Computed values

Q: What does PBE force theorem give for CoI6 in P42/n (transition: Néel)?
A: The paramagnetic Curie temperature θ_p (force theorem) is -10 K.

Task: estimate the DFT (PBE) result for Ti3OS in Cmcm.
Answer: enthalpy of formation -1.62 eV atom⁻¹

Q: What does DFT (PBE) give for KAl(SO4)2 in P-3?
A: The net spin moment is 0.00 μB per atom.

Q: What does DFT (r2SCAN) give for K2NaVOF5 in I4mm?
A: The maximum local magnetic moment is 0.73 μ_B, the magnetisation μ_0M is 0.08 T and the energy by which FM order is favored over the best competing order is 0.0 meV per magnetic atom.

Task: estimate the r²SCAN+rVV10 result for Ca2Ge2ICl5 in P-3m1.
Answer: ρ 3.03 g/cm^3, signed distance to the hull of all other phases (positive above) 47 meV atom⁻¹, cohesive energy 3.88 eV atom⁻¹ and density of states at the Fermi level 0.01 per eV per atom

Q: What does r²SCAN+U give for V3O5 in Cmc21?
A: The cell volume per atom is 11.2 Å³ per atom.
When V3O5 (C2/c) is measured, the volume is 10.17 Å³/atom (diffraction).

Task: estimate the DFT (PBE) result for Ni2TeO6 in P312.
Answer: enthalpy of formation -0.76 eV atom⁻¹

Task: estimate the DFT (r2SCAN) result for BaS2O7 in P-1.
Answer: r2SCAN electronic dielectric constant 2.15

Task: estimate the DFT (r2SCAN) result for K2NaRhF6 in Cc.
Answer: cell volume per atom 15.6 Å³ per atom
When K2NaRhF6 (Fm-3m) is measured, the volume is 14.62 Å³/atom (diffraction).

Task: estimate the r²SCAN+rVV10 result for AcSbAs in Cmce.
Answer: cell volume per atom 29.9 Å³ per atom

Q: What does r²SCAN+rVV10 give for BaSi2O5 in P-3?
A: The cell volume per atom is 13.8 Å³ per atom.
Experimentally, BaSi2O5 (Pnma) has a volume of 15.05 Å³/atom (diffraction).

Task: estimate the r²SCAN+rVV10 result for SbO2F in Pnma.
Answer: ρ 5.86 g/cm^3, signed distance to the hull of all other phases (positive above) 34 meV atom⁻¹ and cohesive energy 4.10 eV atom⁻¹